First-principles data

Crystal  Symmetry  System  Method  Remark  Result  measured
SrCa3Pb12  Im-3m  -  DFT (PBE)  doubtful  electronic density of states near the Fermi level (within about 0.4 eV) 0.468 states/eV per atom  -
Ta2NbSi6  C222  (001) surface plane, 13.2 Å film  SevenNet-0 (machine-learned potential)  -  specific surface energy 1.56 J m⁻²  -
InGa3As3Bi  Amm2  -  HSE06 hybrid DFT  doubtful: the step to a band edge, which was taken from another method's bands, may not hold here  calculated band gap 0.00 eV  -
CuPt-type InAlP2  -  (11-20) surface plane, 4.0 Å film  AM05  doubtful: it includes the strain energy of another functional's geometry  specific surface energy 0.63 J m⁻²  -
InGaSbAs  P3m1  (11-20) surface plane, 8.5 Å film  MACE-MPA-0 (machine-learned potential)  -  specific surface energy 0.27 J m⁻²  -
TiNbAlC  P-6m2  -  DFT (PBE)  -  electronic density of states near the Fermi level (within about 0.4 eV) 0.341 states/eV per atom  -
YScN2  P4/mmm  -  DFT (PBEsol)  -  length of lattice vector a 3.314 angstrom; unit-cell parameter c 4.672 angstrom; theoretical density 5.240 g/cm3; mean NN distance 2.336 angstrom; closest atom–atom distance 2.336 angstrom  -
CoPtGeSi  Pmc2_1  -  MACE-MPA-0 (machine-learned potential)  -  isotropic shear modulus μ (Hill approximation) 75.58 GPa; VRH Young's modulus 198.2 GPa; VRH Poisson's ratio 0.311; polycrystalline P-wave velocity 5.153 km/s; polycrystalline shear wave velocity 2.697 km/s; elastic-constant Debye temperature TD 371.2 K  -
galena (PbS)  -  (110) surface plane, 10.4 Å film  r2SCAN+rVV10  -  VBM depth below vacuum 4.44 eV  PbS (Fm-3m): ionisation energy = 5 eV (photoemission threshold)
Ga2SeS  -  2D sheet  HSE06 hybrid DFT  -  calculated band gap 3.09 eV  -
HfGeZrTiO8  P2  -  r2SCAN+D3(BJ)  -  volume 12.4 Å³ per atom  -
thortveitite-type In2Ge2O7  C2/m  (110) surface plane, 10.6 Å film  HSE06@PBE  -  calculated Eg (direct) 3.375 eV  bulk In2Ge2O7 (C2/m): band gap = 4.43 eV
ZrNiSi2  Pmn2_1  (010) surface plane, 5.7 Å film  DFT (PBE)  -  electronic density of states near the Fermi level (within about 0.2 eV) 0.590 states/eV per atom  -
Bi2PCl2I  Pmn2_1  2D sheet, 2 layers  HSE06 hybrid DFT  -  electron affinity 3.86 eV  -
MgZn4Se3Te2  Cm  -  DFT-LDA  doubtful: it includes the strain energy of another functional's geometry  ΔEf -0.64 eV/atom  -
B2 AuZn  Pm-3m  -  DFT (PBE)  -  calculated band gap 0.00 eV  band gap = 0 eV (CsCl type, a metal, no gap)
TaNbN2  P-6m2  -  PET-OMat-S (machine-learned potential)  -  isotropic shear modulus μ (Hill approximation) 217.7 GPa; VRH Young's modulus 535.8 GPa; elastic stiffness constant C11 615.0 GPa; elastic stiffness constant C12 192.8 GPa; elastic stiffness constant C13 151.4 GPa; elastic stiffness constant C33 770.9 GPa  -
SnSi4C5  I-4m2  neutral C vacancy (site 3 of 3), 50-atom cell, from the pure elements  PBE+D3(BJ)  doubtful: it includes the strain energy of another functional's geometry  E_f 1.53 eV  -
cubic Na3Bi  -  (110) surface plane, 13.4 Å film  DFT (PBEsol)  -  calculated band gap 0.00 eV  Na3Bi (P63/mmc): band gap = 0.36 eV (film, 1 layer, 5 K, scanning tunnelling spectroscopy)
ZnGeAs2  -  slab cut parallel to the (110) plane, about 8 Å thick, with Bi for the outermost As  LAK  -  VBM depth below vacuum 4.45 eV  -
ZnSe  -  slab cut parallel to the (110) plane, about 8 Å thick, with O for the outermost Se  HSE06 hybrid DFT  -  calculated Eg (direct) 1.632 eV  -
PtGe4  P4/nbm  (101) surface plane, 3.8 Å film  DFT (PBE)  -  electronic density of states near the Fermi level (within about 0.2 eV) 0.286 states/eV per atom  -
SiGe  Pnma  (001) surface plane, 10.3 Å film, hydrogen-capped  rev-vdW-DF2  -  electron affinity 3.83 eV  -
alpha-Si3N4  -  Ce_Si defect (site 2 of 2), 1 in 12  SCAN  doubtful: it includes the strain energy of another functional's geometry  substitution energy 2.57 eV  -